Compound	Symmetry	Case	lab value	Functional	Result
Ga2AlN3	I-4m2	+1.6% uniaxial strain along [110]	Ga2AlN3 (alloy, P63mc): band gap = 4.09 eV (film, photoluminescence peak)	LC-ωPBE	computed minimum direct energy gap 9.202 eV
ScCsSe₂	P3̄m1	-	-	DFT (LDA)	computed minimum direct energy gap 1.218 eV
cubic STO	-	+3.38% [110]/[001] shear strain	unstrained SrTiO3 (cubic perovskite, Pm-3m): smallest direct gap = 3.77 eV (single crystal, 300 K, spectroscopic ellipsometry)	PBEsol+U	computed minimum direct energy gap 2.602 eV
cadmium(II) oxide (CdO)	F4̄3m	-	CdO (Fm-3m): smallest direct gap = 2.2 eV	PBE0	computed minimum direct energy gap 1.647 eV
CaSrBaTeO₆	Cm	-	-	DFT-PBEsol	computed minimum direct energy gap 3.487 eV
TlBa₂O₃Br	P4/nmm	-	-	evGW0@r2SCAN	computed minimum direct energy gap 2.369 eV
GaHg₂CuSe₄	I4̄	+0.75% [110]/[001] shear strain	-	HISS+SOC	computed minimum direct energy gap 0.846 eV; energy difference ΔE with respect to the unstrained lattice 0.164 meV per atom; τ 0.282 GPa
CsKPdGe2	P-6m2	+2% biaxial strain in the (10-10) plane	-	hybrid DFT (HSE06)	computed minimum direct energy gap 0.899 eV; energy difference ΔE with respect to the unstrained lattice 7.732 meV per atom; half-trace of the in-plane stress tensor (compression negative) 1.356 GPa